Calculated properties

Q: What does LDA give for Mg2BaP2 (P-3m1)?
A: The mean atomic volume is 23.9 Å^3/atom.

Experiment gives Lu2O3 (I213) a volume of 13.94 Å³/atom (diffraction).
Q: What does SevenNet-l3i5 (machine-learned potential) give for A-type lutetium oxide (P-3m1)?
A: The mean atomic volume is 12.7 Å^3/atom.